## In5GaP5Sb in P3m1, on the lattice of In5GaAs5Sb
PET-MAD-S 1.6 (machine-learned potential) results
bulk elastic modulus: 42 GPa

## Ga3AlN4 in P-43m, -1% biaxial strain in the (001) plane
GFN1-xTB (tight binding) results
strain energy Es: 1.184 meV/atom
average in-plane normal stress (+ tensile, − compressive): -1.510 GPa

## hexagonal ordered Mo0.5W0.5S2 in P-6m2, No. 187
optB88-vdW results
frequency of the lowest Γ-point optical mode (negative values denote imaginary frequencies): 28.60 cm^-1

## TaTiW2 in Pmmm
WC results
N(E) within ~0.2 eV of EF: 1.229 states/eV per atom
avg. Fermi velocity vF: 4.487 10⁵ m/s

## orthorhombic tantalum pentoxide in Cmmm, No. 65, ε_biax = +3% in the (001) plane
RPBE results
remark: doubtful
average electron effective mass: 0.42 m0

## In6PAs2Sb3 in Pm
RPBE results
remark: doubtful: it includes the strain energy of another functional's geometry
formation energy: -0.1 eV atom⁻¹

## cubic scandium aluminate in Pm-3m, No. 221
PW91 results
mean atomic volume: 10 A^3/atom
observed: ScAlO3 (Pnma): volume = 9.30 Å³/atom (diffraction)

## monoclinic Cr2FeSe4 in C2/m, No. 12, ε_biax = +3% in the (010) plane
GGA-PBEsol results
N(E) within ~0.2 eV of EF: 0.981 states/eV per atom

## tetragonal ScSi2TaO8 in I-4m2, No. 119
r2SCANh results
calculated electronic band gap: 5.1 eV

## tetragonal RuZrSr2O6 in I4/m, No. 87
TPSS results
calculated electronic band gap: 0.0 eV

## monoclinic Ge6SeTe5 in Cm, No. 8, ε_biax = -2% in the (001) plane
r²SCAN results
lattice parameter a: 7.584 Å
unit-cell parameter b: 4.068 Å
lattice constant c: 20.82 Å
density ρ: 5.970 g cm⁻³
average nearest-neighbour interatomic distance: 2.749 Å
minimum first-shell coordination distance d_min of Ge: 2.634 Å

## monoclinic ordered Ga0.5Al0.5P0.25As0.75 in Cm, No. 8
PBE+D4 results
mean atomic volume: 22 A^3/atom

## Fe3CoPtNi in P4mm, +1% biaxial strain in the (001) plane
GGA-PBEsol results
relative change in the (001) interplanar spacing: -1.386 %

## tetragonal TaHfC2 in P4/mmm, No. 123
PET-OMAD-S (machine-learned potential) results
formation energy: -0.9 eV atom⁻¹

## coesite (silica)
B3LYP results
calculated minimum direct energy gap: 8.026 eV
observed: SiO2 (P42/mnm): optical gap = 8.75 eV (single crystal, 290 K, optical absorption threshold)

## tetragonal ZnSnO2 in P4mm, No. 99
MACE-MPA-0+D3(BJ) (machine-learned potential) results
remark: doubtful: the cell is unstable against strain in DFT
elastic modulus C11: 101.2 GPa
elastic modulus C12: 63.94 GPa
elastic modulus C13: 6.49 GPa
elastic modulus C33: 17.58 GPa
elastic modulus C44: -2.00 GPa